DFT results

When TiP2S6 (Fdd2) is measured, the volume is 24.13 Å³/atom (diffraction). When orthorhombic TiP2S6 (space group Fdd2, #43) is calculated with r²SCAN, the volume is 26.4 Å³ per atom.
We ran r²SCAN on Ba10V6O25 (space group P-6) and found that its volume is 18.3 Å³ per atom.
When rhombohedral InHg3Ni (space group R-3m, #166) is calculated with r²SCAN, the volume is 22.3 Å³ per atom.
We ran r²SCAN on cubic InNi4Nd (space group F-43m, #216) and found that its volume is 14.8 Å³ per atom.
Measurements on ZnSb2O6 (P42/mnm) find a volume of 11.19 Å³/atom (diffraction). We ran r2SCAN+rVV10 on tetragonal zinc antimonate (ZnSb2O6) (space group P4_2/mnm, #136) and found that its volume is 11.2 Å³ per atom.
When rhombohedral CuCaH (space group R-3m, #166) is calculated with r²SCAN, the volume is 16.3 Å³ per atom.
When Cs2SnSiH6 (space group R3m) is calculated with r2SCAN+rVV10, the volume is 20.1 Å³ per atom.
We ran r2SCAN+rVV10 on tetragonal ReNaO2F4 (space group P-42_1m, #113) and found that its volume is 13.8 Å³ per atom.
We ran LDA on cubic RuYNaH6 (space group F-43m, #216) and found that its volume is 9.0 Å³ per atom.
We ran r²SCAN on tetragonal Cu3SrSi (space group P4/nmm, #129) and found that its volume is 17.5 Å³ per atom.
We ran r2SCAN+rVV10 on orthorhombic Ti3KO5N (space group Cmcm, #63) and found that its volume is 13.3 Å³ per atom.
When rhombohedral PaSb (space group R-3m, #166) is calculated with r²SCAN, the volume is 30.1 Å³ per atom.